PBE run on Cs2NbF6 in P-3m1, neutral Cs interstitial, 27-atom cell finished: largest shift of a host atom = 1.108 Å
MACE-MPA-0 (machine-learned potential) run on CGeSi2 in P1, no. 1, C_Si^{×} (site 4 of 6), 36-atom cell, from the pure elements finished: formation energy = 2.5 eV
r²SCAN run on ordered Cs0.5K0.5HF2 in I422, no. 97 (remark: doubtful: it includes the strain energy of another functional's geometry) finished: energy of mixing from CsHF2 and KHF2 in the I4/mcm structure = 31.44 meV/atom
PBEsol run on cubic potassium hexachlorostannate(IV) in Fm-3m, no. 225 finished: mean electronic relative permittivity = 2.970, long-wavelength refractive index (mean over directions) = 1.724, birefringence (extraordinary less ordinary index) = 0.000; vs observed: refractive index 1.653 (powder, at 589 nm, grain immersion in white light)
PBE+D3(BJ) run on HfSe2SnTe2 in Pm, no. 6, 2D slab, 1 layer (remark: doubtful) finished: work function = 5.0 eV
MACE-MPA-0 (machine-learned potential) run on ordered Al0.5Ga0.5CuO2 in P-3m1, no. 164, V_Al^{×}, 32-atom cell, from the pure elements finished: formation energy = 8.8 eV
PBE+D3(BJ) run on ordered Zr0.5Ti0.5Cl3 in P-31m, no. 162, Se_Cl, 5.56% Se finished: lattice constant a = 6.290 Å, lattice constant c = 5.900 Å, mean distance from the doped site to its 2 nearest neighbours = 2.485 Å, change in volume per atom = 0.860 %
PBEsol run on beta-Y2Si2O7 in C2/m finished: density = 4.034 g/cm³, mean distance to the nearest neighbour = 1.744 Å, lattice constant a = 6.855 Å, lattice constant b = 8.965 Å, lattice constant c = 4.736 Å, β of the conventional cell = 101.8 °; vs observed: density 4.02 g/cm³ (β, theoretical (X-ray) density), a = 6.873, b = 8.97, c = 4.718 Å (298 K, on the paper's own axes)
PBEsol run on ordered Sn0.25Si0.25Ge0.5 (11-20) surface in R3m, no. 160, 8.2 Å film, hydrogen-capped finished: surface energy relative to the bulk and H2 molecules = 0.234 J/m²
LAK run on rutile germanium oxide (1 0 0) surface, 6.7 Å film finished: computed smallest direct gap = 2.975 eV; vs observed: bulk GeO2 (rutile, P42/mnm): band gap 4.68 eV (10 K, optical absorption)
PBE run on 3C-SiC in F-43m, In substituting for Si, 1 in 27 (remark: doubtful: the moment doesn't fit the electron count, so bands are partly filled on this k-mesh) finished: computed widest gap near the Fermi level = 1.095 eV, computed gap between filled and empty levels = 0.000 eV; vs observed: undoped SiC (3C, F-43m): band gap 2.4 eV (indirect, low temperature)
HSE06 run on GaAl3O6 in R-3, (11-20) surface, 9.8 Å film finished: electron affinity = 3.7 eV